Simulation summary

Cu2GeS3 (copper germanium sulfide) in Imm2, no spin by HSE => calculated band gap 0.75 eV [measured: Cu2GeS3 (Cc): band gap = 1.59 eV (exciton photoluminescence)]